DFT results

We ran optB88-vdW on Ga$_{2}$PtLa(100) (Cmcm, no. 63) (8.7 Å thin film) and found that its work function φ is 3.74 eV.
We ran HSE06 on Mg$_{2}$GeSe$_{4}$(101) (I$\bar{4}$2m, no. 121) (10.5 Å thin film) and found that its IP is 6.79 eV.
We ran HSE06 on a Zn-for-Si substitution (ZnSi) (4-fold site) in Rh$_{4}$TiLa$_{2}$Si$_{3}$ (C222, no. 21) (1 in every 9 substituted) and found that its density of states within about 0.4 eV of the Fermi energy is 0.496 states/eV per atom.
When a neutral Al antisite on the Ru site (AlRu) in Al$_{4}$CuRu (I4/mmm, no. 139) (24-atom cell, chemical potentials of the pure elements) is calculated with PET-OMat-S (machine-learned potential), the E$_{form}$ is 2.69 eV.
We ran HISS on ZnCd$_{2}$Se$_{3}$(10$\bar{1}$0) (P31m, no. 157) (6.3 Å thin film) and found that its calculated minimum direct energy gap is 3.227 eV. Experimentally, bulk ZnCd2Se3 (alloy, P63mc) has a band gap of 1.99 eV (295 K, photoluminescence).
When TaZr$_{2}$Ge$_{6}$(001) (C222, no. 21) (20.8 Å thin film) is calculated with HSE06, the calculated band gap is 0.00 eV.
We ran PBEsol on a neutral vacancy on the Pd sublattice (VPd) (site 1 of 5) in Sn$_{3}$NiPd$_{12}$ (P4/mmm, no. 123) (32 atoms/cell) and found that its density of states within about 0.4 eV of the Fermi energy is 0.802 states/eV per atom, its near-E$_{F}$ spin polarization is -9.82 %, its net spin magnetization integrated over the cell is 1.079 Bohr magnetons and its largest local magnetic moment (spin contribution) is 0.357 Bohr magnetons.
We ran PBEsol on VTaSi$_{2}$P$_{2}$ (P4mm, no. 99) and found that its volume is 13.9 A^3/atom.
When SrNiSi2 (R-3m) is calculated with HSE06, the calculated band gap is 0.00 eV.
When AlIr$_{3}$V$_{2}$(110) (P4/mmm, no. 123) (7.9 Å thin film) is calculated with PBEsol, the work function φ is 4.90 eV.
When In$_{3}$Ir(110) (Pnma, no. 62) (11.1 Å thin film) is calculated with r2SCAN+SOC (remark: doubtful: it includes the strain energy of another functional's geometry), the surface energy is 0.89 J/m2.
We ran r2SCAN on GeSiC$_{2}$(100) (Ama2, no. 40) (13.2 Å thin film) and found that its density of states within about 0.2 eV of the Fermi energy is 0.222 states/eV per atom.
We ran r2SCAN on Fr$_{2}$HCl (R$\bar{3}$m, no. 166) and found that its unit-cell parameter a is 4.829 Å and its lattice parameter c is 23.97 Å.
When PbNb$_{4}$Ta$_{4}$ (Imm2, no. 44) is calculated with r2SCAN+rVV10 (remark: doubtful: the cells may differ in a second way, such as a distortion that only some of them made, so their differences needn't come from the stated change), the density of states within about 0.4 eV of the Fermi energy is 0.862 states/eV per atom and the E$_{mix}$ (ref. Nb$_{8}$Pb and Ta$_{8}$Pb, both I4/mmm) is -5.945 meV per atom.
We ran r2SCAN+rVV10 on Co$_{2}$SrGeP(100) (I4mm, no. 107) (3.8 Å thin film) and found that its calculated band gap is 0.00 eV.
We ran vdW-DF-C09 on V substituting for Ta in a sheet of Hf2TaS3Se3 (25% V) (remark: doubtful) and found that its work function φ is 5.22 eV.